[DFT-PBEsol] CuPt-ordered In0.5Al0.5P (space group No. 160), biaxially strained by -3% in the (0001) plane, cell otherwise fixed: energy relative to the unstrained cell = 25.28 meV/atom, mean in-plane stress, positive in tension = -6.257 GPa
[MS-PBEl] strontium lanthanum silver silicide SrLaAg2Si2 (space group No. 164), cell parameters taken from SrLaAg2Ge2: density of states within about 0.2 eV of the Fermi level = 0.487 states/eV per atom
[WC] rutile WO2 (space group P42/mnm), -1% biaxial strain in the (100) plane: volume = 10.9 Å³/atom [measured: unstrained WO2 (P21/c): volume 11.09 Å³/atom (diffraction)]
[r2SCAN+D3(BJ)-ATM] calcium titanate-type magnesium aluminate: mean electronic relative permittivity = 3.088, long-wavelength refractive index (mean over directions) = 1.757 [measured: MgAl2O4 (Fd-3m): electronic permittivity 2.95 (square of refractive index, labelled sodium D line); MgAl2O4 (spinel, Fd-3m): refractive index 1.718 (isotropic)]
[B3PW91] cubic perovskite CsMgCl3 (space group Pm-3m): lowest optical phonon at the zone centre (negative if imaginary) = 77.89 cm⁻¹
[MACE-MPA-0+D3(BJ) (machine-learned potential)] calcium magnesium selenide CaMg2Se3 (space group No. 164): formation energy = -1.58 eV/atom
[DFT-PBEsol] strontium zirconium lead oxide Sr4ZrPb3O12 (space group No. 2): lowest optical phonon at the zone centre (negative if imaginary) = 68.09 cm⁻¹, mean electronic relative permittivity = 5.707, long-wavelength refractive index (mean over directions) = 2.389
[MACE-MPA-0 (machine-learned potential)] Cr3MnAl2 (space group P4mm): lowest optical phonon at the zone centre (negative if imaginary) = 129.5 cm⁻¹
[PBEsol+SOC] Hf-V-W compound Hf2VW (space group No. 225): calculated band gap = 0.00 eV
[PET-OMat-S (machine-learned potential)] Nb-Ga compound NbGa3 (space group No. 139) (remark: without LO-TO splitting): highest zone-center phonon = 235 cm-1
[DFT (LDA)] ScInTeS5 (space group P1): hole mass (harmonic mean over directions) = 1.515 m_e
[DFT (r2SCAN)] Ba3Sr3Te2Se4 (space group No. 5) (remark: without LO-TO splitting): highest zone-center phonon = 144 cm-1
[PBEsol+DMFT] cobalt bismuth selenide CoBiSe (space group No. 31): largest lasting moment of a d shell in the paramagnet = 0.202 μB, largest instantaneous moment of a d shell = 1.387 μB, mass enhancement of the quasiparticles = 1.427
[PET-MAD-S 1.6 (machine-learned potential)] LuGe2TaO8 (space group No. 82): shear modulus (Hill average) = 92.30 GPa, Young's modulus (Hill average) = 242.0 GPa, elastic constant C11 = 409.4 GPa, elastic constant C12 = 168.6 GPa, elastic constant C13 = 128.7 GPa, elastic constant C33 = 290.0 GPa
[r2SCAN+SOC] Ba2Au (space group P-3m1): formation energy = -0.56 eV/atom
[HISS] gold cadmium indium selenide AuCd2InSe4 (space group No. 8): electron effective mass = 0.11 m_e
[DFT (r2SCAN)] B-vanadium pentoxide (space group No. 15), shear strain of +4.5% between the [001] and [010] directions: energy relative to the unstrained cell = 2.681 meV/atom, shear stress = 1.937 GPa
[GLLB-SC] calcium strontium arsenide CaSr2As2 (space group No. 164): hole mass (harmonic mean over directions) = 0.395 m_e
[DFT (r2SCAN)] CZTS (space group No. 121): volume = 19.8 Å³/atom [measured: Cu2ZnSnS4 (I-4): volume 20.02 Å³/atom (293 K, diffraction)]
[hybrid DFT (HSE06)] cubic BaSnO3 (space group Pm-3m): calculated band gap = 2.48 eV [measured: band gap 3.1 eV (perovskite)]
[DFT-PBEsol] wolframite-type indium vanadate (remark: without LO-TO splitting): highest zone-center phonon = 805 cm-1 [measured: InVO4 (Cmcm): highest zone-centre phonon 918 cm⁻¹ (Raman)]
[DFT (LDA)] PdGeS4 (space group No. 10), at 2 GPa: volume = 17.6 Å³/atom
[DFT (r2SCAN)] cesium beryllium arsenide CsBeAs (space group No. 129): hole mass (harmonic mean over directions) = 0.287 m_e, energy relative to the C2/m structure = 165.4 meV/atom
[PET-OMat-S (machine-learned potential)] L10 AuCu (space group P4/mmm): lowest optical phonon at the zone centre (negative if imaginary) = 147.2 cm⁻¹
[DFT (r2SCAN)] CsAgAlF6 (space group C2): mean distance from the Cs site to its 6 nearest neighbours = 2.987 Å
[PET-OMat-S (machine-learned potential)] MgSc2Se2Te2 (space group No. 1) (remark: without LO-TO splitting): highest zone-center phonon = 279 cm-1
[optB88-vdW] mercury antimonide HgSb2 (space group No. 98): density of states within about 0.2 eV of the Fermi level = 0.302 states/eV per atom
[vdW-DF3-opt1] TaVSi2As2 (space group No. 99): volume = 15.2 Å³/atom
[DFT-PBEsol] titanium zirconium tungsten silicide TiZrW2Si2 (space group No. 107): formation energy = -0.53 eV/atom
[DFT-PBEsol] calcium tin sulfide Ca6SnS8 (space group No. 225) (remark: without LO-TO splitting): highest zone-center phonon = 284 cm-1
[DFT-PBEsol] scandium gallium fluoride ScGaF6 (space group No. 225): formation energy = -3.31 eV/atom
[vdW-DF3-opt2] Y-Ni-Cu compound YNi3Cu2 (space group No. 191): density of states within about 0.2 eV of the Fermi level = 0.677 states/eV per atom